Calculated properties

GGA-PBEsol gives Be2CdS5Zn2 (space group R3m) (under biaxial strain of +2% in the (11-20) plane) a calculated electronic band gap of 1.81 eV.

HISS+SOC predicts that CuHfSn (space group F-43m) has a calculated electronic band gap of 0.00 eV.

OFR2 gives Ca2RhSi (space group Amm2) a calculated electronic band gap of 0.00 eV.

GGA-PBEsol gives CuIrSi2Zn4 (space group P-6m2) a calculated electronic band gap of 0.00 eV.

r²SCAN predicts that CdK2STe3Th (space group Pm) has a calculated electronic band gap of 1.77 eV.

r²SCAN gives S2Se3Sn6Te (space group P2/m) (with the lattice vectors of Pb6S2Se3Te) a calculated electronic band gap of 0.00 eV.

HSE gives NiV4 (space group C2/m) a calculated electronic band gap of 0.00 eV.

HSE predicts that Hf2ZrTi3Al6 (space group C2/m) has a calculated electronic band gap of 0.00 eV.

HSE gives Ga4BSb5 (space group Imm2) a calculated electronic band gap of 0.66 eV.

TASK gives Zn5S4Se (space group R3m) a calculated electronic band gap of 3.24 eV.

Measurements on BaS3 (P-421m) find an optical gap of 2.6 eV (give or take 0.1, at room temperature, from a Tauc plot of transmittance, on a polycrystalline film). vdW-DF-C09 predicts that BaS3 (space group P-421m) (+0.5% biaxial strain in the (001) plane) has a calculated electronic band gap of 1.32 eV.

HSE predicts that Ba2CuO4PdSe2Sr2 (space group I-4m2) has a calculated electronic band gap of 0.00 eV.

GLLB-SC gives BeS2Se2Zn3 (space group Cmm2) (under biaxial strain of -1% in the (001) plane) a calculated electronic band gap of 3.58 eV.

HISS predicts that Al3GaN3P (space group Cm) (under biaxial strain of +1.5% in the (010) plane) (remark: doubtful) has a calculated electronic band gap of 0.82 eV.

WC predicts that MoSi4V (space group C2/m) (with the lattice vectors of TaMoSi4) has a calculated electronic band gap of 0.00 eV.

In experiments on Ga0.75Al0.25N (alloy, amorphous), the optical gap is 4.1 eV (film, from transmission cutoff near 300 nm, UV-visible transmission). HSE gives ordered Ga0.75Al0.25N (space group P3m1) a calculated electronic band gap of 3.64 eV.

As measured, In0.75Al0.25P (alloy, P63mc) has a band gap of 2.05 eV (nanostructure, 300 K, cathodoluminescence). SOGGA predicts that ordered In0.75Al0.25P (space group R3m) has a calculated electronic band gap of 1.07 eV.

WC predicts that GaAlSb2 (space group P21/m) (remark: doubtful: the gap is so narrow that the bands may be crossed or inverted) has a calculated electronic band gap of 0.11 eV.

MN15 predicts that MoN3Y (space group Ama2) (under biaxial strain of +0.75% in the (010) plane) has a calculated electronic band gap of 3.74 eV.

HSE predicts that InPS3Se (space group P1) (uniaxially strained by -3% along [001]) has a calculated electronic band gap of 3.18 eV.

HSE gives Cl6Rb2S (space group Fm-3m) (uniaxially strained by +1% along [111]) a calculated electronic band gap of 2.87 eV.

CAM-B3LYP predicts that ordered Hg0.2Zn0.8S0.2Se0.8 (space group R3m) (under biaxial strain of +1% in the (10-10) plane) has a calculated electronic band gap of 3.53 eV.

Experimentally, unstrained SnSe (orthorhombic, Pnma) has a band gap of 0.9 eV. HSE gives α-SnSe (space group Pnma) (+4.5% shear strain between [010] and [100]) a calculated electronic band gap of 1.05 eV.

DD-RSH-CAM gives AsCl2F (space group Cm) a calculated electronic band gap of 6.19 eV.

HSE gives Al2SSn (space group I-42d) a calculated electronic band gap of 1.47 eV.

PBE0 gives magnesium boron nitride (Mg3BN3) (space group P4/mmm) a calculated electronic band gap of 1.96 eV.

WC gives CoGeMnZr (space group F-43m) (under biaxial strain of -3% in the (001) plane) a calculated electronic band gap of 0.00 eV.

GGA-PBEsol gives AgAl7 (space group C2/m) (with the lattice vectors of CuAl7) a calculated electronic band gap of 0.00 eV.

r2SCAN+SOC predicts that ordered MnIn0.5Ga0.5 (space group P4/mmm) has a calculated electronic band gap of 0.00 eV.

HSE gives NaCa4B3N6 (space group Im-3m) a calculated electronic band gap of 3.14 eV.

HSE predicts that Ga2IrSc (space group Cmcm) (uniaxially strained by +1.5% along [010]) has a calculated electronic band gap of 0.00 eV.

DD-PBE0 predicts that As2BaCdSr (space group Cmc2_1) (with the lattice vectors of BaSrMgAs2) has a calculated electronic band gap of 1.11 eV.